First-principles data

| Compound | Space group | Case | Functional | Remark | Calculated E_gap [eV] | observed |
|---|---|---|---|---|---|---|
| InFe3O6 | R3, No. 146 | +3% (0001) biaxial strain | PW91+U | - | 2.3 | - |
| Na2ZnSe2 | Ibam | - | DFT (PBEsol) | - | 1.8 | band gap 2.9 eV (powder, diffuse reflectance) |
| Pd3Cd3Bi2 | Pm, No. 6 | - | AM05 | - | 0.0 | - |
| SrZrPt2Bi2 | R3m, No. 160 | +2.25% biaxial strain parallel to (0001), zero out-of-plane strain | RPBE | - | 0.0 | - |
| B1 CaS | - | - | DFT (PBE) | - | 2.4 | band gap 4.4 eV (indirect) |
| Mg2InGa3O8 | R-3m | - | DFT (r2SCAN) | - | 3.4 | - |
| ScGa3 | Pm-3m, No. 221 | using the LuGa3 cell parameters | SCAN | - | 0.0 | unstrained ScGa3 (Pm-3m): band gap 0 eV (a metal, no gap) |
| Ge4S7Se | P3m1 | +3% biaxial strain in the (0001) plane | PBE+D2 | doubtful: the gap is so narrow that the bands may be crossed or inverted | 0.1 | - |
| TiMo2Si6 | C222, No. 21 | - | DFT-LDA | - | 0.0 | - |
| ZrRu3C | Pm-3m, No. 221 | pressurized to 6 GPa | DFT (r2SCAN) | - | 0.0 | - |
| SrTl | Pm-3m | +2.4% biaxial strain in the (001) plane, other dimensions held | DFT (r2SCAN) | - | 0.0 | - |
| K2NiF4-type Sr2TiO4 | - | -1.5% (100) biaxial strain | r²SCAN+rVV10 | - | 2.4 | unstrained Sr2TiO4 (I4/mmm): band gap 3.52 eV (powder, 295 K, diffuse reflectance) |